First-principles data

In3Al4P3As4 [R3m] (+1.6% biaxial strain in the (0001) plane) was studied in DFT (PBEsol), where its a equals 4.139 Å, its unit cell dimension c equals 69.41 Å, its ρ equals 4.088 g/cc, its average nearest-neighbor distance equals 2.490 Å, its shortest In nearest-neighbour distance equals 2.536 Å and its distance from In to its farthest first-shell neighbor equals 2.583 Å.
In experiments on unstrained SnO (litharge type (B10), P4/nmm), a = 3.796 Å. In experiments on unstrained SnO (tetragonal, P4/nmm), the density is 6.45 g/cm³ (298 K). Within PBE+D3(BJ), romarchite (SnO) (+1.5% biaxial strain in the (001) plane) is found to have an a of 3.896 Å, a unit cell dimension c of 4.697 Å, a ρ of 6.275 g/cc, an average nearest-neighbor distance of 2.258 Å, a shortest O nearest-neighbour distance of 2.258 Å and a distance from O to its farthest first-shell neighbor of 2.258 Å.
Experiment gives SiC (P63mc) a formation enthalpy of -65.2 kJ/mol (6H, 298 K). 6H-SiC [P63mc] (started as P63mc (form 2)) was studied in DFT (LDA) (remark: doubtful: it includes the strain energy of another functional's geometry), where its formation enthalpy equals -0.30 eV per atom.
Measurements on Pt3Sn (ordered Cu3Au type, Pm-3m) at ambient pressure find a = 3.993 Å. L12 Pt3Sn [Pm-3m] (at 6 GPa) was studied in DFT (r2SCAN), where its a equals 3.996 Å, its ρ equals 18.32 g/cc, its average nearest-neighbor distance equals 2.826 Å, its shortest Pt nearest-neighbour distance equals 2.826 Å, its distance from Pt to its farthest first-shell neighbor equals 2.826 Å and its volumetric change equals -2.480 %.
Within Stillinger-Weber (force field), ordered CdSe0.5Te0.5 [R3m] is found to have a stiffness matrix element C44 of 22.51 GPa, a Poisson's ratio (Voigt–Reuss–Hill average) of 0.281, an aggregate compressional wave velocity VP of 3.701 km/s, a transverse wave speed cT in a polycrystalline solid of 2.042 km/s and a Debye characteristic temperature from elastic data of 216.3 K.
C15 CaPt2 was studied in DFT (PBE), where its cell volume per atom equals 19.1 Å^3/atom.
Within DFT (r2SCAN), NbWGe2 (niobium tungsten germanide) [Pmmm] (at 3 GPa) is found to have a cell volume per atom of 15.9 Å^3/atom.
MgSnZn2O4 (magnesium tin zinc oxide) [P-42m] was studied in DFT (PBE) (remark: without LO-TO splitting), where its maximum zone-center phonon frequency (no LO-TO splitting) equals 452 1/cm.
Sn4Ge7Si [P3m1] was studied in r2SCAN+rVV10, where its electronic density of states near the Fermi level (within about 0.4 eV) equals 0.106 states/eV per atom.
Within DFT (PBE), In2NAs [R3m] (-2% biaxial strain in the (0001) plane) is found to have an ε⊥ (normal to the (0001) plane) of 1.265 %.
In experiments on Nb2O5 (monoclinic), the formation enthalpy is -1897 kJ/mol (298 K). R-Nb2O5 was studied in DFT (PBE) (remark: doubtful: it includes the strain energy of another functional's geometry), where its formation enthalpy equals -2.70 eV per atom.
As measured, TiO2 (rutile, P42/mnm) at ambient pressure has a highest zone-centre phonon of 826 cm⁻¹ (Raman). Within DFT (PBE), rutile TiO2 [P42/mnm] (at 7.5 GPa) (remark: without LO-TO splitting) is found to have a maximum zone-center phonon frequency (no LO-TO splitting) of 809 1/cm.
Measurements on In0.5Ga0.5N (alloy, wurtzite, P63mc) find a band gap of 1.75 eV (film, 295 K, optical absorption). Within GLLB-SC, ordered In0.5Ga0.5N [P3m1] (+1.2% biaxial strain in the (0001) plane) is found to have a calculated energy gap of 0.93 eV.
BaLaAlO4 (barium lanthanum aluminum oxide) [I4mm] (on the lattice of SrLaAlO4) was studied in DFT (PBEsol), where its lowest Γ-point phonon frequency excluding acoustic modes (imaginary reported as negative) equals 122.4 1/cm.
GeBiSbS4 [R3m] was studied in DFT (LDA), where its lowest Γ-point phonon frequency excluding acoustic modes (imaginary reported as negative) equals 52.71 1/cm.
Within DFT (PBEsol), wurtzite BeS [P63mc] is found to have a lowest Γ-point phonon frequency excluding acoustic modes (imaginary reported as negative) of 156.7 1/cm and a direction-averaged optical dielectric constant of 5.407.
Within DFT (PBEsol), ordered Mg0.25Cd0.5Hg0.25Te [Pm] (-2.25% uniaxial strain along [010]) is found to have an a of 6.562 Å, a lattice parameter b of 4.494 Å, a unit cell dimension c of 9.181 Å, a ρ of 5.889 g/cc, an average nearest-neighbor distance of 2.793 Å and a shortest Hg nearest-neighbour distance of 2.811 Å.
intermetallic TaRuIrCo [Pmmm] (-0.8% uniaxial strain along [100]) was studied in DFT (r2SCAN), where its cell volume per atom equals 13.8 Å^3/atom.
L10 TiGa [P4/mmm] was studied in WC, where its stiffness matrix element C13 equals 92.35 GPa, its stiffness matrix element C33 equals 193.1 GPa, its stiffness matrix element C44 equals 111.3 GPa, its Poisson's ratio (Voigt–Reuss–Hill average) equals 0.254, its aggregate compressional wave velocity VP equals 5.882 km/s and its transverse wave speed cT in a polycrystalline solid equals 3.377 km/s.
ordered Sn0.5Si1.5GeC [Cm] (+1% biaxial strain in the (001) plane, other dimensions held) was studied in DFT (LDA), where its electronic density of states near the Fermi level (within about 0.2 eV) equals 0.051 states/eV per atom.
Ca6BiSbN2 [Fm-3m] was studied in DFT (LDA), where its calculated energy gap equals 0.20 eV.
HfWTi2O8 (hafnium tungsten titanium oxide) [Pm] was studied in LAK (remark: doubtful: it includes the strain energy of another functional's geometry), where its formation enthalpy equals -3.13 eV per atom.
Within DFT (PBE), In3GaAl2N6 [P3m1] (-0.8% uniaxial strain along [11-20]) is found to have a cell volume per atom of 13.4 Å^3/atom.
Within PBE+SOC, intermetallic Mn3Ir [P63/mmc] is found to have an electronic density of states near the Fermi level (within about 0.2 eV) of 1.095 states/eV per atom.